Task: estimate the HSE06+D3 result for ordered Mg0.5Hg0.5Br2 (space group R-3m).
Answer: computed electronic band gap 3.32 eV

Task: estimate the HSE06 result for RbAu2NbTe4 (space group P2).
Answer: computed electronic band gap 1.09 eV

Task: estimate the r²SCAN+U result for Na3Cr2Ti3O10 (space group P2/m).
Answer: computed electronic band gap 0.52 eV

Q: What does HSE06 give for RbScHf2O6 (space group P-3m1)?
A: The computed electronic band gap is 5.30 eV.

Q: What does r²SCAN give for Mn3Al (space group I4/mmm)?
A: The computed electronic band gap is 0.00 eV.

Task: estimate the r²SCAN result for YFe4B8 (space group Fmmm).
Answer: computed electronic band gap 0.00 eV

Q: What does r²SCAN0 give for BeCO3 (beryllium carbonate) (space group R3)?
A: The computed electronic band gap is 7.95 eV.

Task: estimate the HSE06 result for LaYS3 (space group Cmcm).
Answer: computed electronic band gap 1.59 eV
Measurements on LaYS3 (P21/m) find a band gap of 2.0 eV (at an unstated temperature).

Task: estimate the HSE06 result for PbLuO2F (space group P21/c).
Answer: computed electronic band gap 3.85 eV

Q: What does r²SCAN give for CsCuF6 (space group R-3m)?
A: The computed electronic band gap is 1.11 eV.

Task: estimate the r²SCAN+rVV10 result for PdPt2Te4 (space group R-3m).
Answer: computed electronic band gap 0.00 eV

Task: estimate the r²SCAN+U result for NaCaVF5 (space group C2/m).
Answer: computed electronic band gap 2.58 eV

Task: estimate the r²SCAN+U result for HgVF4 (space group C2/m).
Answer: computed electronic band gap 0.58 eV

Task: estimate the DD-r²SCANH result for Li3BN2 (lithium boronitride) (space group C2/m).
Answer: computed electronic band gap 5.49 eV

Task: estimate the r²SCAN0 result for LiBeF3 (lithium trifluoroberyllate) (space group C2/c).
Answer: computed electronic band gap 12.02 eV

Q: What does HSE06 give for Pb2LuTaO6 (lead lutetium tantalate) (space group I4)?
A: The computed electronic band gap is 3.53 eV.

Task: estimate the HSE06 result for m-hafnium dioxide.
Answer: computed electronic band gap 5.68 eV
When it is measured, the band gap is 5.7 eV (monoclinic).

Task: estimate the r²SCAN+U result for FeScNb2O8 (space group P2/c).
Answer: computed electronic band gap 2.78 eV

Task: estimate the DD-r²SCANH with spin-orbit coupling result for ZnIn2Br4 (space group P42/mcm).
Answer: computed electronic band gap 3.64 eV

Q: What does r²SCANh give for Li6NCl3 (space group R3m)?
A: The computed electronic band gap is 2.36 eV.

Task: estimate the PBE result for Y3Ta5C7 (space group R3m).
Answer: computed electronic band gap 0.00 eV

Task: estimate the HSE06 result for MnFe2SnS6 (space group P-3m1).
Answer: computed electronic band gap 0.95 eV

Task: estimate the DD-r²SCANH with spin-orbit coupling result for BaZn2F6 (space group P63/mcm).
Answer: computed electronic band gap 10.63 eV

Task: estimate the DD-r²SCANH with spin-orbit coupling result for Cs2ZnSiS4 (space group C2).
Answer: computed electronic band gap 5.84 eV

Task: estimate the HSE06 result for Tl2HgO2 (space group P-3m1).
Answer: computed electronic band gap 2.13 eV

Q: What does HSE06 give for RhO(OH) (space group P212121)?
A: The computed electronic band gap is 2.77 eV.

Q: What does HSE06 give for BeGa2Se4 (space group I-4)?
A: The computed electronic band gap is 2.87 eV.

Q: What does r²SCANh give for Sr3VHO4 (space group Pmmm)?
A: The computed electronic band gap is 2.29 eV.

Q: What does HSE06 give for SrLuAlO4 (space group I4mm)?
A: The computed electronic band gap is 5.50 eV.

Task: estimate the HSE06 result for AgBa2SbO6 (space group I4/m).
Answer: computed electronic band gap 1.81 eV

Task: estimate the HSE06 result for BaTh(BO3)2 (space group R-3c).
Answer: computed electronic band gap 6.10 eV

Q: What does HSE06 give for MgIrIn2 (space group P42/mnm)?
A: The computed electronic band gap is 0.00 eV.